Calculated properties

rutile-type RuO2 / GGA-PBEsol / N(E) within ~0.2 eV of EF: 0.564 states/eV per atom / direction-averaged Drude plasma frequency: 3.664 eV / in-plane Drude plasma frequency: 3.660 eV / ωp ∥ c: 3.672 eV / direction-averaged ρλ: 11.59 10⁻¹⁶ Ω m² / ρλ figure of merit for basal-plane transport: 11.86 10⁻¹⁶ Ω m² [measured: plasma energy 5.22 eV (Drude term of Drude-Lorentz fit, bulk), plasma energy 3.16 eV (in the basal plane, reflectivity)]
D022-TiGa3 in I4/mmm / optB88-vdW / N(E) within ~0.2 eV of EF: 0.380 states/eV per atom / Fermi velocity averaged over the Fermi surface: 5.398 10⁵ m/s
L12 YIn3, pressure: 8 GPa / r2SCAN meta-GGA / N(E) within ~0.2 eV of EF: 0.421 states/eV per atom
B2 CaHg / rSCAN / N(E) within ~0.2 eV of EF: 0.543 states/eV per atom / Fermi velocity averaged over the Fermi surface: 8.444 10⁵ m/s
Ag2CuAl in I-4m2 / GGA-PBEsol / N(E) within ~0.2 eV of EF: 0.299 states/eV per atom / Fermi velocity averaged over the Fermi surface: 10.04 10⁵ m/s / C11: 134.5 GPa / C12: 144.1 GPa / C13: 107.2 GPa / C33: 170.6 GPa
AlB2-type NbB2 in P6/mmm / GGA-PBE / N(E) within ~0.2 eV of EF: 0.358 states/eV per atom / Fermi velocity averaged over the Fermi surface: 7.869 10⁵ m/s / direction-averaged Drude plasma frequency: 8.279 eV / in-plane Drude plasma frequency: 8.182 eV / ωp ∥ c: 8.470 eV / direction-averaged ρλ: 6.151 10⁻¹⁶ Ω m²
tungsten silicide WSi in P-6m2 / optB88-vdW / N(E) within ~0.2 eV of EF: 0.329 states/eV per atom / Fermi velocity averaged over the Fermi surface: 4.886 10⁵ m/s
strontium magnesium silicide SrMgSi in P-6m2, at the lattice parameters of SrAlSi / GGA-PBEsol / N(E) within ~0.2 eV of EF: 0.415 states/eV per atom / Fermi velocity averaged over the Fermi surface: 3.177 10⁵ m/s / direction-averaged Drude plasma frequency: 2.233 eV / in-plane Drude plasma frequency: 2.469 eV / ωp ∥ c: 1.667 eV / direction-averaged ρλ: 36.47 10⁻¹⁶ Ω m²
hcp Sc in P6_3/mmc, pressure: 1.5 GPa / r2SCAN meta-GGA / N(E) within ~0.2 eV of EF: 1.873 states/eV per atom / Fermi velocity averaged over the Fermi surface: 2.422 10⁵ m/s / direction-averaged Drude plasma frequency: 3.882 eV / in-plane Drude plasma frequency: 3.143 eV / ωp ∥ c: 5.044 eV / direction-averaged ρλ: 8.959 10⁻¹⁶ Ω m²
As1 Ga3 N2 in P3m1 / DFT-LDA / N(E) within ~0.2 eV of EF: 0.139 states/eV per atom
yttrium boride YB6 in Pm-3m, pressure: 5 GPa / AM05 / N(E) within ~0.2 eV of EF: 0.118 states/eV per atom
B1 Sc3 Tl1 in Pm-3m / DFT-LDA / N(E) within ~0.2 eV of EF: 1.044 states/eV per atom
VMoSi in F-43m, on the lattice of VCoSi / GGA-PBE / N(E) within ~0.2 eV of EF: 0.623 states/eV per atom / Fermi velocity averaged over the Fermi surface: 3.876 10⁵ m/s / spin polarisation of the electronic states near the Fermi level: 27.18 % / maximum local spin moment: 1.228 μ_B
PtRu3 intermetallic in Pmmm / r2SCAN meta-GGA / N(E) within ~0.2 eV of EF: 1.010 states/eV per atom / Fermi velocity averaged over the Fermi surface: 4.867 10⁵ m/s / direction-averaged Drude plasma frequency: 8.112 eV / direction-averaged ρλ: 4.563 10⁻¹⁶ Ω m²
hcp Re, pressure: 10 GPa / rev-vdW-DF2 / N(E) within ~0.2 eV of EF: 0.781 states/eV per atom
rock-salt CdTe in Fm-3m / DFT-LDA / N(E) within ~0.2 eV of EF: 0.440 states/eV per atom / Fermi velocity averaged over the Fermi surface: 6.240 10⁵ m/s
rock-salt CdO, (111) in-plane biaxial strain of +1.5% / GGA-PBE (remark: doubtful) / N(E) within ~0.2 eV of EF: 0.041 states/eV per atom
WTiC in Cmmm / GGA-PBEsol / N(E) within ~0.2 eV of EF: 0.508 states/eV per atom / direction-averaged Drude plasma frequency: 4.553 eV / direction-averaged ρλ: 10.95 10⁻¹⁶ Ω m²
Pt in Fm-3m / r2SCAN meta-GGA / N(E) within ~0.2 eV of EF: 1.737 states/eV per atom / Fermi velocity averaged over the Fermi surface: 4.391 10⁵ m/s / direction-averaged Drude plasma frequency: 8.870 eV / direction-averaged ρλ: 3.584 10⁻¹⁶ Ω m² [measured: plasma energy 5.1 eV]
Sr2CaN2 in I4/mmm / GGA-PBEsol / N(E) within ~0.2 eV of EF: 0.667 states/eV per atom
AlRu in P63/mmc, on the lattice of AlCu / vdW-DF-cx / N(E) within ~0.2 eV of EF: 0.796 states/eV per atom / Fermi velocity averaged over the Fermi surface: 4.313 10⁵ m/s
fluorite-type LuH2, (001) in-plane biaxial strain of +2.25% / GGA-PBEsol / N(E) within ~0.2 eV of EF: 0.196 states/eV per atom / Fermi velocity averaged over the Fermi surface: 7.108 10⁵ m/s / direction-averaged Drude plasma frequency: 5.067 eV / in-plane Drude plasma frequency: 5.105 eV / ωp ∥ c: 4.990 eV / direction-averaged ρλ: 13.95 10⁻¹⁶ Ω m²
B1 Pb1 Ti3 in Pm-3m / GGA-PBEsol / N(E) within ~0.2 eV of EF: 0.746 states/eV per atom / arithmetic mean of the Voigt and Reuss shear moduli: 82.66 GPa / isotropic Young's modulus in the Voigt–Reuss–Hill (VRH) scheme: 205.4 GPa / C11: 282.5 GPa / C12: 57.92 GPa / C44: 67.22 GPa
In5Sn in R32 / vdW-DF-cx / N(E) within ~0.2 eV of EF: 0.480 states/eV per atom